Calculated properties

1. 2H-WSe<sub>2</sub>, +1.6% strain along [1-100], no Poisson relaxation: GFN1-xTB (tight binding) strain energy per atom 2.649 meV/atom, longitudinal stress in uniaxial tension (+) or compression (−) 2.737 GPa
2. Ga4AsSb3 (R3m), +1.5% biaxial strain in the (0001) plane: PBEsol unit-cell edge length a 4.316 Å, c-axis lattice parameter 82.40 Å, mass density 5.389 g/cc, average distance from each atom to its closest neighbor 2.588 Å, smallest first-neighbour distance of gallium 2.455 Å, longest Ga–neighbour distance in the first coordination sphere 2.661 Å
3. HfZr3N4 (P-3m1), P-3m1 order with 25% unlike pairs: PBE mass density 8.773 g/cc, average distance from each atom to its closest neighbor 2.287 Å, unit-cell edge length a 3.182 Å, c-axis lattice parameter 21.93 Å
4. ordered W<sub>0.5</sub>Mo<sub>0.5</sub>Te<sub>2</sub> (Pmmn, No. 59), +1.5% uniaxial strain parallel to [001]: PBE hole eff. mass (directional harmonic avg.) 1.354 m_0
5. ordered SnSi<sub>1.5</sub>Ge<sub>0.5</sub>C<sub>2</sub> (Cm, No. 8), (001) in-plane biaxial strain of +2%: r²SCAN unit-cell edge length a 6.045 Å, cell length b 3.495 Å, c-axis lattice parameter 14.34 Å, mass density 4.898 g/cc, average distance from each atom to its closest neighbor 2.029 Å, strain perpendicular to the (001) plane -0.671 %
6. SrPbTi<sub>2</sub>O<sub>6</sub> (P4/mmm, No. 123), at a pressure of 3 GPa: r²SCAN unit-cell edge length a 3.900 Å, c-axis lattice parameter 7.807 Å, mass density 6.803 g/cc, average distance from each atom to its closest neighbor 2.107 Å, smallest first-neighbour distance of oxygen 1.938 Å, longest O–neighbour distance in the first coordination sphere 1.966 Å
7. ordered Ba<sub>0.5</sub>Ca<sub>0.5</sub>TiO<sub>3</sub> (Imm2, No. 44), (100) in-plane biaxial strain of -1%: PBEsol (remark: doubtful) hole eff. mass (directional harmonic avg.) 1.454 m_0
8. Ti<sub>7</sub>Cu<sub>3</sub>Al<sub>4</sub> (P4mm, No. 99): PBE mean atomic volume 15.4 Å^3/atom
9. trigonal Te: PBE+D4 mean atomic volume 32.0 Å^3/atom [observed: volume 34.00 Å³/atom (diffraction)]
10. In2SeS (R3m), -0.75% biaxial strain in the (0001) plane: PET-OMAD-S+D3(BJ) (machine-learned potential) mean atomic volume 25.7 Å^3/atom
11. VAsCl (P3m1, No. 156), under biaxial strain of +3% in the (0001) plane, other dimensions fixed: PBE+D3(BJ) net magnetization 0.07 Bohr magnetons per atom
12. ordered GeS<sub>0.5</sub>Se<sub>0.5</sub>, atomically thin sheet, isotropic in-plane strain of +4%: PBEsol calculated minimum direct band gap 1.337 eV